Simulation summary

Ba2O5Zn3 in Immm, #71, at 4 GPa by DFT-PBE -> atomic volume 14.3 A^3/atom
AsGaLa2Pd2 in Imm2, #44 by SevenNet-0 (machine-learned potential) -> bulk modulus B 77 GPa
CaCl2 in R-3m, #166 by PET-OMAD-S+D3(BJ) (machine-learned potential) -> atomic volume 25.5 A^3/atom [measured: CaCl2 (Pnnm): volume = 28.09 Å³/atom (diffraction)]
As2CsF12K in P-1, #2 by AM05 (remark: doubtful: it includes the strain energy of another functional's geometry) -> ΔH_f -2.47 eV per atom
ordered Sn0.75Si0.25O2 in C2/m, #12 by DFT-PBE -> lowest optical-branch frequency at the BZ center (negative for an imaginary mode) 115.1 cm-1
CrO3Y in R-3c, #167 by WC+U -> magnetic moment 0.00 Bohr magnetons per atom
LaBiGa2O6 in P4/mmm, at 6 GPa by HSE06@PBE -> calculated E_g^dir 4.375 eV
Ag7Pd in Pmm2, #25 by MACE-MPA-0 (machine-learned potential) -> G_H 30.94 GPa, Young's modulus (Voigt–Reuss–Hill average) 83.09 GPa
MnCoPt6 in P4/mmm, +2.25% shear strain between [001] and [100] by DFT-PBEsol -> density of states within about 0.2 eV of the Fermi energy 1.195 states/eV per atom, spin polarization near E_F -24.39 %, maximum local spin moment 3.688 μB, strain energy 2.837 meV atom⁻¹, stress in shear 2.838 GPa
GeSi9 in Imm2 by GFN1-xTB (tight binding) -> calculated E_g^dir 0.631 eV
SiV in Amm2, #38, +0.5% uniaxial strain along [001] by DFT-PBE -> longest Si–neighbour distance in the first coordination sphere 2.979 Å
Sr2HfGeO6 in Fm-3m, at 5 GPa by PET-OMAD-S (machine-learned potential) -> bulk modulus B 199 GPa
NaAuF4 in I4/mcm by DFT-PBE (remark: doubtful) -> hole eff. mass (directional harmonic avg.) 2.412 m_0
Nb3Si3W2 in P63/mcm, #193 by MACE-MPA-0 (machine-learned potential) (remark: without LO-TO splitting) -> highest Γ-point phonon frequency 394 cm-1
CuFOPb in P4/nmm, #129 by SevenNet-0 (machine-learned potential) -> atomic volume 14.4 A^3/atom
CaPbHfTiO6 in Pm, at 3 GPa by DFT-PBEsol (remark: doubtful: the cells may differ in a second way, such as a distortion that only some of them made, so their differences needn't come from the stated change) -> atomic volume 12.6 A^3/atom
CsNbF6 in R-3, -0.5% uniaxial strain along [0001] by DFT-PBEsol (remark: without LO-TO splitting) -> highest Γ-point phonon frequency 656 cm-1
Se6Sn2Ta in P-3m1, #164 by PBE+D3(BJ) -> volumetric mass density 6.856 g/cc, average nearest-neighbor distance 2.676 Å, a 3.705 Å, unit-cell parameter c 18.18 Å, average Ta-site bond length (6 nearest neighbors) 2.644 Å
GeO4Zr in P-4m2, #115 by AM05 (remark: doubtful) -> hole eff. mass (directional harmonic avg.) 1.604 m_0
CaCu5-type Co5La, -2% biaxial strain in the (0001) plane by DFT-PBE -> density of states within about 0.2 eV of the Fermi energy 1.597 states/eV per atom, spin polarization near E_F -80.42 %, maximum local spin moment 1.480 μB, strain energy 6.101 meV atom⁻¹, average in-plane normal stress (+ tensile, − compressive) -3.546 GPa [measured: unstrained Co5La (P6/mmm): ordered moment = 1.6 μB (for Co, 293 K, time-of-flight neutron powder diffraction)]
BiSbTe2 in P3m1, +1.2% biaxial strain in the (0001) plane by PBE+D3(BJ) -> atomic volume 32.7 A^3/atom
Mg2O4Si in P-3m1, #164 by MACE-MPA-0 (machine-learned potential) -> total energy with respect to the I4/mmm structure -49.26 meV atom⁻¹
C15 Zn2Zr in Fd-3m, #227 by MACE-MPA-0 (machine-learned potential) -> ΔH_f -0.30 eV per atom [measured: formation enthalpy = -148 kJ/mol, or -0.512 eV/atom (298 K)]
CdMnSeTe in P3m1, #156 by MACE-MPA-0 (machine-learned potential) -> bulk modulus B 37 GPa
B6Ca in Pm-3m, #221, -0.75% uniaxial strain along [001] by DFT-r2SCAN -> calculated band gap 0.00 eV [measured: unstrained B6Ca (cubic hexaboride, Pm-3m): band gap = 1.15 eV (single crystal, ARPES combined with RIXS and x-ray absorption)]
C3Hf2Ti in I4/mmm, #139 by PET-MAD-S 1.6 (machine-learned potential) -> bulk modulus B 220 GPa
Mo3NbS8 in P-6m2, #187 by PBE+D3(BJ) -> calculated band gap 0.00 eV
GaAl2P3 in I-4m2, +2% biaxial strain in the (100) plane, other dimensions held by DFT (LDA) -> hole eff. mass (directional harmonic avg.) 0.292 m_0, strain energy 10.47 meV atom⁻¹, average in-plane normal stress (+ tensile, − compressive) 4.038 GPa
Fe2LaP2 in I4/mmm, #139 by PET-MAD-S 1.6 (machine-learned potential) -> atomic volume 16.0 A^3/atom
Hf3W3Zr2C4 in P3m1 by BLYP -> density of states within about 0.4 eV of the Fermi energy 0.657 states/eV per atom
AgGaSe2 in P3m1 by MACE-MPA-0 (machine-learned potential) -> ΔH_f -0.36 eV per atom [measured: AgGaSe2 (I-42d): formation enthalpy = -239.4 kJ/mol (298 K, EMF)]
ordered Sn0.5Ge0.5Se2, freestanding sheet, +2.4% biaxial strain in its plane by DFT-PBEsol (remark: without LO-TO splitting) -> highest Γ-point phonon frequency 273 cm-1